DFT results

lithium copper vanadium oxide LiCuVO₄ (space group Imma, orthorhombic) | PBE+U | formation enthalpy: -2.0 eV per atom
SiGe (space group P6₃mc, hexagonal), (0001)-plane biaxial strain: -3% | DFT-LDA (remark: without LO-TO splitting) | highest-frequency Γ mode without LO–TO splitting: 526 cm-1 [measured: Si0.5Ge0.5 (diamond-type random alloy, Fd-3m): highest zone-centre phonon = 490 cm⁻¹ (film, 300 K, Raman scattering)]
Sc2InGaO6 (space group P-3m1) | DFT-LDA | calculated lowest direct band-gap energy E_dir: 2.327 eV
BN (space group F4̄3m, cubic) | GGA-PBEsol | total (electronic + ionic) dielectric constant: 7 [measured: static permittivity = 7.1 (300 K, infrared reflectivity)]
MgScSe₂I (space group P2/m, monoclinic) | GGA-PBEsol (remark: doubtful) | relative permittivity ε_r (electronic contribution, averaged over directions): 8.178 | directionally averaged long-wavelength refractive index: 2.860
potassium scandium niobium oxide KScNb₂O₆ (space group P4/mmm, tetragonal), pressurized to 5 GPa | GGA-PBE | dilatation ΔV/V: -2.609 %
CuPt-ordered Ga₂PAs (space group R3m, rhombohedral) | MACE-MPA-0 (machine-learned potential) (remark: without LO-TO splitting) | highest-frequency Γ mode without LO–TO splitting: 335 cm-1
Si₂GeP₄ (space group P2₁/m, monoclinic) | PET-MAD-S 1.6 (machine-learned potential) | atomic volume: 22 A^3/atom
Al₇P₄As₃ (space group R3m, rhombohedral), ordered, space group R3m, 29% unlike pairs | GGA-PBE | atomic volume: 22 A^3/atom
Ga₂TeSe (space group R3m, rhombohedral), (0001)-plane biaxial strain: -2.25% | PBEsol+D3 | atomic volume: 26 A^3/atom
Ni₃Sn₂In₂ intermetallic (space group C2/m, monoclinic) | LAK | electronic density of states near the Fermi level (within about 0.2 eV): 0.419 states/eV per atom
Hf₃SiO₈ (space group P4̄3m, cubic) | MACE-MPA-0+D3(BJ) (machine-learned potential) | bulk modulus B_0: 246 GPa